Computed values

formula	symmetry	case	theory	remark	result	experimental value
orthorhombic HfTaNbC3(010) surface	Imm2, #44	film 6.7 angstroms in thickness	DFT (PBE)	doubtful: it includes the strain energy of another functional's geometry	surface energy 1.6 J/m²	-
tetragonal Ag3Au5	I4/mmm, #139	neutral Au monovacancy (next to 4 Ag and 8 Au), supercell of 32 atoms	DFT (PBEsol)	-	density of states within about 0.4 eV of the Fermi level 0.270 states/eV per atom	-
β-gallium(III) selenide	-	-	DFT (PBEsol)	-	lattice constant a 6.663 Å; lattice constant b 11.66 Å; lattice constant c 6.654 Å	a = 6.66 Å (diffraction structure determination, on the paper's own axes)
bcc iron(001) surface	-	film 9.9 angstroms in thickness	PBE+rVV10L	-	work function 4.0 eV	work function 4.67 eV ((001) face)
trigonal WSSe	P-3m1, #164	nanosheet, layer count 2	vdW-DF-cx	-	electron affinity 3.6 eV	-
rhombohedral Y2LuScO6	R3, #146	-	SevenNet-l3i5 (machine-learned potential)	-	shear modulus (Hill average) 66.15 GPa; Young's modulus (Hill average) 167.6 GPa; elastic constant C11 253.7 GPa; elastic constant C12 101.2 GPa; elastic constant C13 58.58 GPa; elastic constant C33 169.1 GPa	-
monoclinic Ga4TeSe2S	P2/m, #10	-	PET-OMat-S+D3(BJ) (machine-learned potential)	-	shear modulus (Hill average) 16.84 GPa; Young's modulus (Hill average) 42.59 GPa	-
monoclinic Sc5InN6(100) surface	C2/m, #12	film 6.8 angstroms in thickness	BLYP	doubtful: it includes the strain energy of another functional's geometry	surface energy 0.9 J/m²	-
monoclinic ordered GeS0.5Se0.5(010) surface	Cm, #8	film 5.8 angstroms in thickness	HSEsol	-	electron affinity 4.1 eV	-
NbCrN	P4/nmm	neutral Cr vacancy, 24-atom cell, from the pure elements	PET-OMat-S (machine-learned potential)	-	formation energy 2.3 eV	-
rhombohedral Mg3Zn3Se5O	R3, #146	neutral Zn monovacancy (site 2 of 3), vs. pure elements, 24 atoms/cell	PBE+D3	doubtful: it includes the strain energy of another functional's geometry	formation energy 3.2 eV	-
scheelite-type barium tungstate(001) surface	I41/a, #88	film 6.5 angstroms in thickness	HSE06@PBE	-	ionization potential 8.1 eV	-
tetragonal ordered Hf0.5Ti0.5C	P4/mmm, #123	substitutional Mn impurity at the Ti site, Mn doping level: 12.5%	DFT (PBEsol)	-	density of states within about 0.4 eV of the Fermi level 0.177 states/eV per atom; spin polarisation near the Fermi level 2.71 %; net spin moment of the cell 2.703 μB; largest spin moment on one atom 2.392 μB	-
InGaAlN3	P3m1	neutral N vacancy (next to 1 Al and 3 In), 36-atom cell, from the pure elements	DFT (PBEsol)	-	formation energy 1.8 eV	-
monoclinic ZrTiSn2S8	P2, #3	nanosheet, 1-layer-thick film	PBE+D3(BJ)	-	mean distance to the nearest neighbour 2.477 Å; height between the outermost atoms 2.961 Å; lattice constant a 6.221 Å; lattice constant b 7.265 Å	-
monoclinic NbWGe2Si2(100) surface	C2/m, #12	film 4.1 angstroms in thickness	DFT (r2SCAN)	-	surface energy 1.7 J/m²	-
CoTe2	Pa-3	(110) surface, 8.9 Å film	DFT (PBE)	-	density of states within about 0.2 eV of the Fermi level 0.702 states/eV per atom	-
akimotoite (magnesium metasilicate)	-	-	DFT (PBEsol)	doubtful: it includes the strain energy of another functional's geometry	formation energy -2.8 eV per atom	formation enthalpy -1509 kJ/mol (akimotoite, 298 K)
NaLiTaNbO6	C2	neutral O vacancy (site 3 of 3), 30-atom cell	HSE06@PBE	-	calculated widest gap near the Fermi level 3.579 eV; calculated gap between filled and empty levels 2.186 eV	-
trigonal TiMoN2	P-3m1, #164	-	DFT-LDA	-	lattice constant a 2.817 Å; lattice constant c 5.500 Å	-
monoclinic GST (Ge2Sb2Te5)	Cm, #8	-	DFT (PBE)	-	formation energy -0.1 eV per atom	Ge2Sb2Te5 (layered tetradymite-like, P-3m1): formation enthalpy -96.16 kJ/mol (298 K, silver-saturated, extrapolated from 455-505 K, EMF of galvanic cells)
orthorhombic TaWCN	Pmm2, #25	-	LAK	doubtful: it includes the strain energy of another functional's geometry	formation energy -0.6 eV per atom	-
B2 IrAl(110) surface	-	film 4.2 angstroms in thickness	DFT (PBEsol)	-	surface energy 2.4 J/m²	-
trigonal ordered Ge0.5Si0.5C	P3m1, #156	neutral C monovacancy (next to 4 Ge), supercell of 32 atoms	DFT (r2SCAN)	-	calculated gap between filled and empty levels 0.000 eV	-
beta-nickel hydride(001) surface	-	film 11.2 angstroms in thickness	BLYP	-	work function 4.1 eV	-
trigonal lanthanum yttrium oxide (LaYO3)	P3m1, #156	(11-20) facet, film 7.6 angstroms in thickness	PBE0@PBE	-	ionization potential 5.8 eV	-
D88 pentavanadium trisilicide	-	neutral vanadium monovacancy (15-fold site), V-rich case, periodic cell with 32 atoms	DFT (r2SCAN)	doubtful: it includes the strain energy of another functional's geometry	formation energy 2.9 eV	-
rhombohedral MoW2N3	R32, #155	neutral Mo monovacancy, supercell of 24 atoms	revTPSS	-	density of states within about 0.4 eV of the Fermi level 0.428 states/eV per atom	-
monoclinic tungsten monoboride (WB)	C2/c, #15	-	DFT (r2SCAN)	-	density of states within about 0.4 eV of the Fermi level 0.293 states/eV per atom	-
orthorhombic ZrTaIr2Si2(100) surface	Pmn21, #31	film 7.8 angstroms in thickness	PW91	-	work function 4.6 eV	-
rhombohedral Y2AlGaO6	R-3, #148	-	SevenNet-0 (machine-learned potential)	doubtful: the cell and its end members may not have kept one structure	energy of mixing from YAlO3 and YGaO3 in the R-3c structure 1.982 meV/atom	-
MoGeSi	I4mm	(110) surface, 9.3 Å film	DFT (PBEsol)	-	density of states within about 0.2 eV of the Fermi level 0.577 states/eV per atom	-